Calculated properties

We ran PBE on Ag2KS4Sb (I-42m, no. 121) and found that its calculated direct band gap is 1.10 eV. When NaSb (P21/c, no. 14) (geometry from r2SCAN plus rVV10 nonlocal correlation) is calculated with HSE06 with spin-orbit coupling, the calculated direct band gap is 1.08 eV. Experimentally, it has a band gap of 0.82 eV. We ran an optimally tuned hybrid with spin-orbit coupling on B2O10Pb4S (P21/c, no. 14) (using the r²SCAN-relaxed structure) and found that its calculated direct band gap is 4.91 eV. Experimentally, it has a band gap of 4.03 eV (monoclinic). When chalcopyrite cadmium germanium arsenide (I-42d, no. 122) (geometry from r2SCAN plus rVV10 nonlocal correlation) is calculated with G0W0@r2SCAN, the calculated direct band gap is 0.43 eV. Experimentally, CdGeAs2 (I-42d) has a band gap of 0.57 eV.